Calculated properties

Compound; Space group; System; Theory; Remark; Volume [Å³ per atom]; experiment
InGa5Te3Se3; Cm; -; PET-OMat-S+D3(BJ) (machine-learned potential); -; 28; -
VMn; Imma; -; DFT (PBEsol); -; 11; VMn (Pm-3m): volume 12.19 Å³/atom (diffraction)
strontium orthostannate (Sr2SnO4); P2_1/c; -0.8% strain applied along the [010] axis; DFT (PBEsol); -; 16; -
GeF4; C2/c; -; HSE06+D3; doubtful: two programs disagree under rVV10; 16; GeF4 (I-43m): volume 16.50 Å³/atom (diffraction)
PdRu; P-3m1; -; DFT (PBEsol); -; 14; -
LaY3Hf4O14; R-3m; (0001) in-plane biaxial strain of -1%; DFT (r2SCAN); -; 13; -
L12 Pt3Sn; -; +2% strain applied along the [111] axis; PET-OMAD-S (machine-learned potential); -; 16; unstrained Pt3Sn (Pm-3m): volume 16.00 Å³/atom (diffraction)
Ag12AuIn3; P4/mmm; -; DFT (PBEsol); -; 17; -
YC; P-6m2; -; HISS+SOC; -; 17; -
Co4Ni2Pd3; Immm; -; DFT (r2SCAN); -; 12; -
Ge2HfZrO6; Pm; -; hybrid DFT (HSE06); -; 14; -
ZnInSbTe; R3m; -; DFT-LDA; -; 31; -
Au2Pb5; R-3m; P = 0.5 GPa; EAM (force field); -; 30; -
CaRhIn; Pnma; -; r2SCAN+rVV10; -; 21; -
Ni11Si5; Pm-3m; -; HISS; -; 10; -
Ru4Ir3RhCo2; C2; -; MACE-MPA-0 (machine-learned potential); -; 14; -
In3GaAl3P7; R3m; +1% biaxial strain in the (0001) plane; MACE-MPA-0 (machine-learned potential); -; 23; -
Zr3PtS6Se2; P3m1; (0001) in-plane biaxial strain of -1.5%; rev-vdW-DF2; -; 22; -
USb2; P4/nmm; -; DFT (PBEsol); -; 26; volume 26.59 Å³/atom (diffraction)
γ′-TiCo3; -; -; EAM (force field); -; 13; volume 11.80 Å³/atom (diffraction)
americium phosphide (AmP); Fm-3m; -; DFT (PBEsol); -; 22; volume 23.29 Å³/atom (diffraction)
TaW3Cu2; Cmmm; -; PET-MAD-S 1.6 (machine-learned potential); -; 15; -
Ir3GaGe2; P6/mmm; -; MACE-MPA-0 (machine-learned potential); -; 17; -
NaAlSi; P4/nmm; (001) in-plane biaxial strain of -1%; DFT (PBEsol); -; 20; unstrained NaAlSi (P4/nmm): volume 21.03 Å³/atom (diffraction)